Computed values

With PET-MAD-S 1.6 (machine-learned potential), we obtain for O7 W1 Zn4 (F-43m, no. 216) a volume of 12.9 Å³ per atom.

With PBE, we obtain for Hf1 O8 Sn1 Zr2 (Amm2, no. 38) (-0.5% biaxial strain in the (010) plane) an energy relative to the unstrained cell of 0.488 meV/atom and a mean in-plane stress, positive in tension of -1.115 GPa.

With PBEsol, we obtain for thortveitite-type dimagnesium diphosphate (+1.6% biaxial strain in the (001) plane, other dimensions held) a theoretical smallest direct gap of 5.442 eV.

Calculations on Au1 Mg3 (P6_3/mmc, no. 194) (+0.8% biaxial strain in the (0001) plane) with SevenNet-l3i5 (machine-learned potential) yield an energy relative to the unstrained cell of 0.910 meV/atom and a mean in-plane stress, positive in tension of 0.872 GPa.

With PBE, we obtain for Cs1 Cu3 O2 (P-3m1, no. 164) (remark: doubtful) a volume of 22.5 Å³ per atom. Experiment gives it a volume of 21.65 Å³/atom (diffraction).

With PET-OMAD-S (machine-learned potential), we obtain for C5 Si4 Sn1 (P3m1, no. 156) an elastic constant C44 of 119.0 GPa.

Calculations on Al2 La1 O6 Y1 (Imm2, no. 44) with MACE-MPA-0 (machine-learned potential) yield a shear modulus (Hill average) of 108.0 GPa and a Young's modulus (Hill average) of 271.6 GPa.

With r2SCAN, we obtain for Cr2 K3 Na1 O8 (P-3m1, no. 164) a volume of 15.7 Å³ per atom. Measurements on Cr2 K3 Na1 O8 (P-3m1) find a volume of 15.96 Å³/atom (diffraction).